| Formula | Space group | System | Functional | Remark | Result | experiment |
|---|---|---|---|---|---|---|
| ordered Cd0.4Zn0.6S0.4Te0.6 | R3m, no. 160 | - | HSE06 | - | theoretical energy band gap 0.95 eV | - |
| Ti2AuAg3 | P4mm, no. 99 | - | r2SCAN+rVV10 | - | volume per atom 16.7 Å3/atom | - |
| MgPb2SnS4 | P2/m, no. 10 | - | r2SCAN+rVV10 | - | volume per atom 23.5 Å3/atom | - |
| AlBAsSb | Pmm2, no. 25 | (001) biaxial strain, ε = +0.5% | r2SCAN | - | theoretical energy band gap 0.00 eV | - |
| antimony sulfobromide (SbSBr) | C2/m, no. 12 | 8 GPa | r2SCAN+D3(BJ) | - | lowest zone-centre optic mode frequency (negative when imaginary) 63.30 cm⁻¹ | - |
| chalcopyrite-type zinc germanium phosphide | - | - | HSE06 | - | theoretical minimum direct energy gap 2.065 eV | smallest direct gap = 2.37 eV (chalcopyrite, 300 K, A transition, pseudodirect material) |
| orthorhombic indium monosulfide | Pnnm, no. 58 | - | PET-OMAD-S (machine-learned potential) | - | G_VRH 19.88 GPa; Young's modulus E in the Hill approximation 49.34 GPa; Voigt-Reuss-Hill Poisson ratio ν_VRH 0.241; polycrystalline longitudinal sound velocity 3.320 km/s; aggregate shear-wave velocity V_S 1.939 km/s; Debye temperature from elastic constants 224.9 K | - |
| Ba2ScZrO6 | Fm-3m, no. 225 | - | PBEsol | - | ΔE_f -3.13 eV per atom | - |
| K3LuTa2O8 | P-3m1, no. 164 | in the K3LuV2O8 lattice | PBEsol | - | lowest zone-centre optic mode frequency (negative when imaginary) -56.69 cm⁻¹; ε_∞ (isotropic average) 3.392; directionally averaged long-wavelength refractive index 1.842; n_e − n_o 0.062 | - |
| AgInSTe | Cc | - | MACE-MPA-0+D3(BJ) (machine-learned potential) | - | volume per atom 28.5 Å3/atom | - |
| V3CrRu4 | Im-3m, no. 229 | - | PBEsol | - | density of states within about 0.2 eV of the Fermi energy 1.186 states/eV per atom; spin polarisation in the vicinity of the Fermi level 32.91 %; largest on-site spin moment 2.360 Bohr magnetons | - |
| SnPbSi2O8 | Cmmm, no. 65 | - | PBEsol | - | ΔE_f -1.87 eV per atom | - |
| Mn2RhB2 | Cmmm | - | PET-OMat-S (machine-learned potential) | without LO-TO splitting | ω_max(Γ) 780 cm⁻¹ | - |
| Mn3HgTe4 | P1, no. 1 | +1.5% [010] uniaxial strain | PET-OMat-S (machine-learned potential) | - | highest zone-center phonon frequency of the computed cell 179.4 cm⁻¹ | - |
| Ba2SrMgAg2 | I4/mmm | - | PET-MAD-S 1.6 (machine-learned potential) | - | bulk modulus B_0 26 GPa | - |
| Ba2CuAg | R3m, no. 160 | - | r2SCAN+SOC | - | volume per atom 39.0 Å3/atom | - |
| AgCd2InS4 | I-42m, no. 121 | 3 GPa | PBE0 | - | lowest zone-centre optic mode frequency (negative when imaginary) 40.99 cm⁻¹ | - |
| ordered Ga2.5Al0.5NAs2 | P3m1, no. 156 | - | PET-OMat-S (machine-learned potential) | - | volume per atom 19.5 Å3/atom | - |
| 2H-CrS2 | P63/mmc | +1.8% shear strain between [11-20] and [0001] | LDA | - | energy difference ΔE with respect to the unstrained lattice 0.107 meV per atom; stress in shear 0.120 GPa | - |
| Zr4InO2S | P-6m2, no. 187 | - | r2SCAN | - | density of states within about 0.2 eV of the Fermi energy 0.513 states/eV per atom | - |
| Rb2YScS4 | P-3m1, no. 164 | - | PBEsol | - | reciprocal of the direction-averaged inverse hole effective mass 0.621 mₑ | - |
| Cu2CdGeTe4 | I-42m, no. 121 | - | r2SCAN | - | lowest zone-centre optic mode frequency (negative when imaginary) 43.92 cm⁻¹ | - |
| SnC2N2Se2 | P-1, no. 2 | - | rev-vdW-DF2 | doubtful: it includes the strain energy of another functional's geometry | ΔE_f 0.24 eV per atom | - |
| wurtzite CdSe | P63mc | -1.5% biaxial strain in the (11-20) plane | r2SCAN | - | volume per atom 28.6 Å3/atom | unstrained CdSe (P63mc): volume = 28.05 Å³/atom (diffraction) |
| C49 zirconium disilicide | - | - | PET-OMat-S (machine-learned potential) | without LO-TO splitting | ω_max(Γ) 422 cm⁻¹ | - |
| Ge3SiO8 | P2/m | - | PET-OMAD-S (machine-learned potential) | without LO-TO splitting | ω_max(Γ) 858 cm⁻¹ | - |
| TiVP | Pmmn, no. 59 | - | MACE-MPA-0 (machine-learned potential) | doubtful | volume per atom 13.2 Å3/atom | - |
| NaCaCdInBr6 | R3, no. 146 | - | r2SCAN | - | lowest zone-centre optic mode frequency (negative when imaginary) 37.61 cm⁻¹; ε_∞ (isotropic average) 3.583; directionally averaged long-wavelength refractive index 1.893; n_e − n_o -0.041 | - |
| RuPdP | P4/nmm, no. 129 | - | HSE06 | - | density of states within about 0.2 eV of the Fermi energy 0.473 states/eV per atom | - |
| Pb4CdSTe4 | R-3m, no. 166 | 8 GPa | r2SCAN | - | a 4.301 Å; unit cell dimension c 52.19 Å; ρ 8.841 g/cc; ⟨d_NN⟩ 2.994 Å; shortest center-to-vertex distance in the S coordination polyhedron 2.898 Å; longest S–neighbour distance in the first coordination sphere 2.898 Å | - |
| VBr2 | P-3m1 | - | evGW0@r2SCAN | - | theoretical energy band gap 4.25 eV | - |
| La2Pd2SnAs | P-6m2, no. 187 | in the La2Pd2GeAs lattice | r2SCAN | - | ρλ figure of merit for c-axis transport 43.28 10⁻¹⁶ Ω m² | - |